{"formula": "epsilon-Ti2N", "sg": "P42/mnm", "xc": "DFT (PBEsol)", "volume [Å³/atom]": 12.0, "experiment": "volume 12.37 Å³/atom (diffraction)"}
{"formula": "Ga3AlN4", "sg": "P3m1, No. 156", "xc": "DFT (PBEsol)", "lattice constant a [Å]": 3.164, "lattice constant c [Å]": 10.28, "density [g/cm³]": 5.445, "mean distance to the nearest neighbour [Å]": 1.924}
{"formula": "β-LiAl", "sg": "Fd-3m", "case": "at 10 GPa", "xc": "r2SCAN meta-GGA", "electron-phonon coupling constant λ": 0.179, "electrons' mean free path at 300 K [nm]": 19.06}
{"formula": "ScAl3N4", "sg": "P3m1", "xc": "PET-MAD-S 1.6 (machine-learned potential)", "volume [Å³/atom]": 11.4}
{"formula": "ZrLi", "sg": "Pm-3m, No. 221", "xc": "DFT (PBEsol)", "density [g/cm³]": 4.448, "mean distance to the nearest neighbour [Å]": 2.877, "lattice constant a [Å]": 3.322, "mean distance from the Li site to its 8 nearest neighbours [Å]": 2.877}
{"formula": "Lu", "sg": "P63/mmc", "case": "-2% uniaxial strain along [0001]", "xc": "DFT (PBE)", "remark": "without LO-TO splitting", "highest zone-center phonon [cm-1]": 113}
{"formula": "InAlNSb", "sg": "P3m1, No. 156", "xc": "DFT (PBEsol)", "volume [Å³/atom]": 21.4}
{"formula": "AlTi", "sg": "P6_3/mmc, No. 194", "xc": "DFT (PBEsol)", "resistivity times mean free path, ρλ (mean over directions) [10⁻¹⁶ Ω m²]": 8.007, "resistivity times mean free path, ρλ (in the basal plane) [10⁻¹⁶ Ω m²]": 6.968, "resistivity times mean free path, ρλ (along c) [10⁻¹⁶ Ω m²]": 11.41, "Poisson's ratio (Hill average)": 0.323, "longitudinal speed of sound in a polycrystal [km/s]": 6.685, "transverse speed of sound in a polycrystal [km/s]": 3.420, "experiment": "AlTi (γ, P4/mmm): Poisson's ratio 0.238"}
{"formula": "CoRhAl3", "sg": "P3m1, No. 156", "xc": "r2SCAN meta-GGA", "volume [Å³/atom]": 14.3}
{"formula": "Mo3Ag", "sg": "Pm-3m", "xc": "PET-OMat-S (machine-learned potential)", "longitudinal speed of sound in a polycrystal [km/s]": 5.513, "transverse speed of sound in a polycrystal [km/s]": 2.831, "elastic Debye temperature [K]": 375.4}
{"formula": "B1 CsF", "case": "at p = 1 GPa", "xc": "DFT (PBEsol)", "volume [Å³/atom]": 25.5, "experiment": "CsF (Fm-3m) at ambient pressure: volume 27.11 Å³/atom (diffraction)"}
{"formula": "MoZrN2", "sg": "P4/nmm, No. 129", "xc": "DFT (PBEsol)", "volume [Å³/atom]": 10.8}